{"compound": "NbTaP2", "space_group": "P-6", "method": "PET-OMAD-S (machine-learned potential)", "V/N [Å3/atom]": 17.5}
{"compound": "AlB2-type yttrium diboride", "space_group": "P6/mmm", "method": "PBEsol", "enthalpy of formation [eV/atom]": -0.63}
{"compound": "SnSi2CGe2", "space_group": "I-4m2", "system": "-1.6% biaxial strain in the (001) plane", "method": "PBEsol", "a [Å]": 3.622, "c [Å]": 17.03, "crystal density [g/cm³]": 4.938, "avg. NN distance rNN [Å]": 2.231, "shortest bond length from C to its first coordination sphere [Å]": 2.042, "maximum first-shell C–neighbour separation r_max [Å]": 2.042}
{"compound": "Zn8S7Se", "space_group": "P3m1", "system": "-1.5% isotropic strain within the (0001) plane", "method": "PBE", "V/N [Å3/atom]": 20.1}
{"compound": "Ni2Co2Zr3Sr3", "space_group": "Cm", "system": "+1% isotropic strain within the (100) plane", "method": "PET-OMat-S (machine-learned potential)", "V/N [Å3/atom]": 24.1}
{"compound": "Bi2S3 (bismuth sulphide)", "system": "2D sheet", "method": "PBEsol+D3(BJ)", "calculated Eg^dir [eV]": 1.456}
{"compound": "Al5P4As", "space_group": "I-4", "method": "PBEsol", "a [Å]": 8.711, "c [Å]": 5.510, "crystal density [g/cm³]": 2.651, "avg. NN distance rNN [Å]": 2.377}
{"compound": "AlGa2InO6", "space_group": "Cm", "system": "+0.8% isotropic strain within the (001) plane", "method": "HSE06@PBE", "calculated Eg^dir [eV]": 4.032}
{"compound": "BC8 elemental silicon", "system": "P = 3 GPa", "experiment": "Si (Ia-3) at ambient pressure: volume 18.26 Å³/atom (diffraction)", "method": "PET-MAD-S 1.6 (machine-learned potential)", "V/N [Å3/atom]": 17.8}
{"compound": "cubic caesium silver indium chloride", "system": "uniaxial [111] strain of -2%", "method": "PBEsol", "E(ε) − E(0) [meV per atom]": 1.164, "uniaxial tensile stress (negative in compression) [GPa]": -0.623}
{"compound": "KLaTi2O6", "space_group": "Amm2", "system": "+3.38% shear strain between [100] and [001]", "method": "PBE", "E(ε) − E(0) [meV per atom]": 3.794, "shear component of the stress tensor [GPa]": 2.972}
{"compound": "Al2GaP3", "space_group": "P3m1", "system": "lattice parameters set to GaAl2As3 values", "method": "GW (G₀W₀@PBE)", "calculated Eg^dir [eV]": 2.229}